Simulation summary

## AlGaO3 (space group Cm, monoclinic)
GGA-PBE results
remark: without LO-TO splitting
highest optical phonon frequency at Γ: 759 1/cm

## Mg2CdZnO4 (space group Pm, monoclinic), under biaxial strain of -0.8% in the (001) plane
GGA-PBEsol results
remark: without LO-TO splitting
highest optical phonon frequency at Γ: 592 1/cm

## Fe5Co2Pd2Ni (space group Amm2)
EAM (force field) results
remark: doubtful: it relaxed to a cell whose proportions differ from the given one's by over 8%; without LO-TO splitting
highest optical phonon frequency at Γ: 302 1/cm

## Sn3In2O6 (space group I4/mmm, tetragonal)
r²SCAN results
remark: without LO-TO splitting
highest optical phonon frequency at Γ: 601 1/cm

## GeSi4C5 (space group P3m1)
GFN1-xTB (tight binding) results
remark: without LO-TO splitting
highest optical phonon frequency at Γ: 768 1/cm

## CdHg4ZnSe6 (space group Cm)
GGA-PBEsol results
remark: without LO-TO splitting
highest optical phonon frequency at Γ: 198 1/cm

## Al4PAsSb2 (space group Cm, monoclinic), under biaxial strain of -1% in the (100) plane
MACE-MPA-0+D3(BJ) (machine-learned potential) results
remark: without LO-TO splitting
highest optical phonon frequency at Γ: 422 1/cm

## anatase TiO2 (space group I41/amd, tetragonal), under uniaxial strain of +2.4% in the [001] direction
GGA-PBEsol results
remark: without LO-TO splitting
highest optical phonon frequency at Γ: 630 1/cm
experiment: unstrained TiO2 (anatase, I41/amd): highest zone-centre phonon 639 cm⁻¹ (powder, Raman)

## ScAlN2 (space group P3m1, trigonal)
GGA-PBE results
remark: without LO-TO splitting
highest optical phonon frequency at Γ: 657 1/cm

## AgInS2 (space group R-3m)
MACE-MPA-0 (machine-learned potential) results
remark: without LO-TO splitting
highest optical phonon frequency at Γ: 246 1/cm

## Sr2PtTeO6 (space group I4/m, tetragonal)
PET-OMat-S (machine-learned potential) results
remark: without LO-TO splitting
highest optical phonon frequency at Γ: 537 1/cm

## gamma-GaSe (space group R3m, rhombohedral), ε_biax = +2.4% in the (0001) plane, all other strains zero
LDA results
remark: without LO-TO splitting
highest optical phonon frequency at Γ: 306 1/cm
experiment: unstrained GaSe (γ, R3m): highest zone-centre phonon 307.4 cm⁻¹ (single crystal, 298 K, A1 mode, Raman scattering)

## ZnSn3O4 (space group I4mm, tetragonal), under uniaxial strain of +1% in the [001] direction
PBE+D3(BJ) results
remark: without LO-TO splitting
highest optical phonon frequency at Γ: 552 1/cm

## MoSSe, two-dimensional structure
PET-OMAD-S (machine-learned potential) results
remark: without LO-TO splitting
highest optical phonon frequency at Γ: 431 1/cm

## NiPtAg2Co4 (space group P4/mmm, tetragonal)
PET-OMat-S (machine-learned potential) results
remark: without LO-TO splitting
highest optical phonon frequency at Γ: 260 1/cm

## IrNiSi4 (space group P4/mmm)
MACE-MPA-0 (machine-learned potential) results
remark: without LO-TO splitting
highest optical phonon frequency at Γ: 362 1/cm

## FeSbAs (space group Pmn21, orthorhombic), under biaxial strain of +0.5% in the (001) plane
PET-OMAD-S (machine-learned potential) results
remark: without LO-TO splitting
highest optical phonon frequency at Γ: 304 1/cm

## Si3Ge5 (space group Pmm2), +1.5% biaxial strain in the (100) plane
Tersoff (force field) results
remark: without LO-TO splitting
highest optical phonon frequency at Γ: 473 1/cm

## Li2SrSnS4 (space group I-42m, tetragonal)
r²SCAN results
remark: without LO-TO splitting
highest optical phonon frequency at Γ: 365 1/cm

## CuPdAgIn (space group F-43m, cubic)
MACE-MPA-0 (machine-learned potential) results
remark: without LO-TO splitting
highest optical phonon frequency at Γ: 158 1/cm

## 4H-SiC (space group P63mc), +0.5% biaxial strain in the (0001) plane
non-SCC DFTB (tight binding) results
remark: without LO-TO splitting
highest optical phonon frequency at Γ: 791 1/cm
experiment: unstrained SiC (3C (zinc blende), F-43m): highest zone-centre phonon 797.5 cm⁻¹ (292 K, FTIR reflectance)

## SrMgF4 (space group Cmc21, orthorhombic)
GGA-PBE results
remark: without LO-TO splitting
highest optical phonon frequency at Γ: 479 1/cm

## Li2TiF6 (space group P42/mnm), -0.5% uniaxial strain along [100]
GGA-PBE results
remark: without LO-TO splitting
highest optical phonon frequency at Γ: 674 1/cm

## Hf4Ti3C3N4 (space group I4mm, tetragonal)
PET-OMat-S (machine-learned potential) results
remark: without LO-TO splitting
highest optical phonon frequency at Γ: 625 1/cm